CuPt-ordered Ga2PAs in R3m, +0.5% biaxial strain in the (0001) plane; GFN1-xTB (tight binding); V/N 23 Å³/atom
tetragonal TiNb5Sb2 in #115; MACE-MPA-0 (machine-learned potential); polycrystalline shear modulus in the Voigt-Reuss-Hill approximation 88.56 GPa; Young's modulus (Voigt–Reuss–Hill average) 228.8 GPa; C11 316.1 GPa; C12 111.7 GPa; C13 120.0 GPa; C33 312.8 GPa
tetragonal Li2O in #136, biaxially strained by +1% in the (001) plane; rigid-ion Morse (force field); E(ε) − E(0) 0.669 meV per atom; half-trace of the in-plane stress tensor (compression negative) 1.071 GPa
tetragonal RuTiAl in #107; HSE12; magnetic moment 0.3 Bohr magnetons per atom
tetragonal PbFe2S4 in #87; TASK; magnetic moment 0.0 Bohr magnetons per atom
trigonal WMo2O8 in #164, biaxially strained by -1.5% in the (0001) plane; hybrid DFT (HSE06); calculated band gap 0.0 eV
tetragonal YCuP2 in #119; DFT-PBEsol (remark: without LO-TO splitting); ω_max(Γ) 438 cm⁻¹
hexagonal YNbN2 in #194, biaxially strained by +1.5% in the (0001) plane; hybrid DFT (HSE06); V/N 12 Å³/atom
Al2In in C2/m; DFT-PBEsol (remark: doubtful); Fermi velocity averaged over the Fermi surface 13.59 10⁵ m/s
trigonal Be2HgZnTe4 in #156; MGGAC; calculated band gap 1.7 eV
cubic LaYGaIn in #216; DFT-PBEsol; compression modulus 62 GPa
orthorhombic SrSbO2Cl in #63; GAM; V/N 20 Å³/atom
CaCuGeSi2 in I4mm; DFT-PBEsol; lowest q = 0 optical phonon frequency ν_opt (minus sign if imaginary) 99.15 cm⁻¹; phonon-induced electrical resistivity parallel to the basal plane at 300 K 12.28 μΩ-cm; phonon-limited electrical resistivity ρc at 300 K 53.82 μΩ-cm; electron-phonon mass enhancement parameter λ 0.420; average distance an electron travels between collisions at 300 K 11.20 nm
trigonal TiTaGaC in #164, biaxially strained by -3% in the (0001) plane; hybrid DFT (HSE06); lowest q = 0 optical phonon frequency ν_opt (minus sign if imaginary) 80.14 cm⁻¹
tetragonal TaAl3 in #123; DFT (r2SCAN) (remark: doubtful); DOS within ~0.2 eV of EF 0.361 states/eV per atom
rhombohedral PbIrF6 in #148; DFT-PBEsol; cell length c 15.31 Å; mass density 6.553 g cm⁻³; average nearest-neighbour interatomic distance 2.005 Å
Ba2CdBi2 in Cmc21; DFT (r2SCAN); heat of formation -1.0 eV atom⁻¹
trigonal Ga3N2As in #156, biaxially strained by +1% in the (10-10) plane; DFT-PBEsol; lowest q = 0 optical phonon frequency ν_opt (minus sign if imaginary) 33.85 cm⁻¹
YPd2Sn in Fm-3m, at 5 GPa; SOGGA; DOS within ~0.2 eV of EF 0.499 states/eV per atom; Fermi velocity averaged over the Fermi surface 5.007 10⁵ m/s
hexagonal CaO in #194; HISS; calculated band gap 5.7 eV; vs experimental value: CaO (Fm-3m): band gap 6.9 eV (direct, optical)
Zr2Ti3WC6 in P4/mmm; DFT-PBEsol; DOS within ~0.4 eV of EF 0.293 states/eV per atom; polycrystalline shear modulus in the Voigt-Reuss-Hill approximation 193.7 GPa; Young's modulus (Voigt–Reuss–Hill average) 468.5 GPa; C11 508.8 GPa; C12 181.9 GPa; C13 113.4 GPa
Hg2SnGeP4 in I-4; DFT (r2SCAN); heat of formation 0.0 eV atom⁻¹
cubic CrIr3 in #221, biaxially strained by +0.75% in the (110) plane; DFT (LDA); V/N 13 Å³/atom
cubic K2NbAsO6 in #225; PET-OMAD-S (machine-learned potential) (remark: without LO-TO splitting); ω_max(Γ) 807 cm⁻¹
orthorhombic ZnBiI in #63, uniaxial strain ε = +1.6% along [001]; PBEsol0 (remark: doubtful); calculated band gap 1.0 eV
tetragonal Li2AlBS4 in #82; DFT-PBEsol; static εr 7
Ta3WCo2 in Fmm2, +1.5% biaxial strain in the (001) plane, other dimensions held; DFT (r2SCAN) (remark: without LO-TO splitting); ω_max(Γ) 331 cm⁻¹
tetragonal K2HgSnSe4 in #121, biaxially strained by -3% in the (001) plane; DFT (r2SCAN); calculated band gap 1.8 eV; vs experimental value: unstrained K2HgSnSe4 (tetragonal): band gap 2.01 eV
V2STe3 in P-3m1; rVV10; compression modulus 36 GPa
cubic HfNbF6 in #225; DFT (r2SCAN); mass density 4.465 g cm⁻³; average nearest-neighbour interatomic distance 2.037 Å; lattice parameter a 8.307 Å; average nearest-neighbor distance at the 6-coordinate Hf site 2.024 Å
tetragonal CaSc2Ru in #123; PET-OMat-S (machine-learned potential); polycrystalline shear modulus in the Voigt-Reuss-Hill approximation 26.38 GPa; Young's modulus (Voigt–Reuss–Hill average) 68.09 GPa; C11 136.5 GPa; C12 18.81 GPa; C13 33.26 GPa; C33 65.30 GPa
antifluorite K2Te, uniaxial strain ε = +1.5% along [001]; r2SCAN-L; V/N 45 Å³/atom; vs experimental value: unstrained K2Te (Fm-3m): volume 45.15 Å³/atom (diffraction)